GGA-PBEsol predicts that NbTi3Si2Ge2 (Pm) has a phonon-limited resistivity at 300 K of 32.2 μΩ cm.
r²SCAN gives KAlSeTe (I2<sub>1</sub>2<sub>1</sub>2<sub>1</sub>, No. 24) (+1.2% [010] uniaxial strain) a lowest optical phonon at the zone centre (negative if imaginary) of 43.90 cm⁻¹, a mean electronic relative permittivity of 4.642 and a long-wavelength refractive index (mean over directions) of 2.155.
PBEsol+D3(BJ) gives K<sub>2</sub>GaH<sub>5</sub> (P4/mmm, No. 123) (fixed K<sub>2</sub>AlH<sub>5</sub> cell) a lowest optical phonon at the zone centre (negative if imaginary) of 95.28 cm⁻¹.
PET-OMat-S (machine-learned potential) gives Mg<sub>2</sub>CoZn<sub>2</sub>Cu (C2/m, No. 12) a transverse speed of sound in a polycrystal of 2.809 km/s and an elastic Debye temperature of 378.6 K.
Experiment gives unstrained EuC2 (C2/c) a saturation moment per atom of 2.233 μB (ceramic, 2.5 K, vibrating sample magnetometry up to 14 T). PBEsol+U+SOC predicts that EuC<sub>2</sub> (I4/mmm, No. 139) ((001) biaxial strain, ε = +3%) (remark: doubtful: the result may owe much to the strain of another method's geometry) has a net magnetic moment of 2.29 μB/atom.
r2SCAN+D3(BJ) predicts that ordered As<sub>2</sub>Se<sub>1.5</sub>Te<sub>1.5</sub> (Cm, No. 8) ((100) biaxial strain, ε = -3%) has a lattice constant a of 20.17 Å, a lattice constant b of 3.787 Å, a lattice constant c of 6.569 Å, a density of 6.124 g/cm³, a mean distance to the nearest neighbour of 2.674 Å and a shortest distance from Se to its first shell of neighbours of 2.511 Å.
PET-OMAD-S (machine-learned potential) gives Ba<sub>2</sub>CaSbBr<sub>2</sub>Cl (P4/mmm, No. 123) a lowest optical phonon at the zone centre (negative if imaginary) of -60.13 cm⁻¹.
HSE gives Al<sub>3</sub>BP<sub>3</sub>Sb (P3m1, No. 156) a bulk modulus of 82 GPa.
EV93 gives LiGaS<sub>2</sub> (I-42d, No. 122) a mean electronic relative permittivity of 4.455, a long-wavelength refractive index (mean over directions) of 2.111 and a birefringence (extraordinary less ordinary index) of 0.061.
PET-OMat-S (machine-learned potential) gives SnPb<sub>3</sub>S<sub>3</sub>Se (Pmmm, No. 47) an elastic Debye temperature of 208.1 K.
r²SCAN predicts that ordered K<sub>0.25</sub>Rb<sub>0.25</sub>Li<sub>0.5</sub>I (Amm2, No. 38) has a density of 3.438 g/cm³, a mean distance to the nearest neighbour of 2.981 Å, a lattice constant a of 8.353 Å, a lattice constant b of 4.687 Å, a lattice constant c of 15.94 Å and a mean distance from Rb to its 6 nearest neighbours of 3.697 Å.
r²SCAN predicts that ordered Sc<sub>0.4</sub>In<sub>0.4</sub>Ga<sub>0.2</sub>N (R-3m, No. 166) (remark: without LO-TO splitting) has a highest zone-center phonon frequency of 646 cm-1.
PET-OMAD-S (machine-learned potential) gives CdSnPAs (I2<sub>1</sub>2<sub>1</sub>2<sub>1</sub>, No. 24) ((100) in-plane biaxial strain of +2%, no out-of-plane cell relaxation) a lowest optical phonon at the zone centre (negative if imaginary) of 54.08 cm⁻¹.
SevenNet-l3i5 (machine-learned potential) predicts that VCrIr<sub>3</sub>Mn<sub>3</sub> (P-6m2, No. 187) has a lowest optical phonon at the zone centre (negative if imaginary) of -34.52 cm⁻¹.
GGA-PBEsol predicts that AcHgO<sub>6</sub>I (P312, No. 149) ((0001) biaxial strain, ε = -1.5%) has a calculated smallest direct gap of 1.608 eV.
PET-OMAD-S (machine-learned potential) gives LiCa<sub>2</sub>NTe (P4/mmm, No. 123) an elastic constant C44 of 49.69 GPa, a Poisson's ratio (Hill average) of 0.180, a longitudinal speed of sound in a polycrystal of 5.485 km/s, a transverse speed of sound in a polycrystal of 3.427 km/s and an elastic Debye temperature of 416.7 K.